In the lab, TlGaTe2 (I4/mcm) shows a band gap of 0.84 eV (thermal gap from electrical transport). With r2SCANh, we obtain for TlGaTe2 (space group I4/mcm) a calculated band gap of 1.27 eV. Calculations on CdCu₂GeSeTe₃ (space group Cm) with HSE06 yield a calculated band gap of 0.73 eV.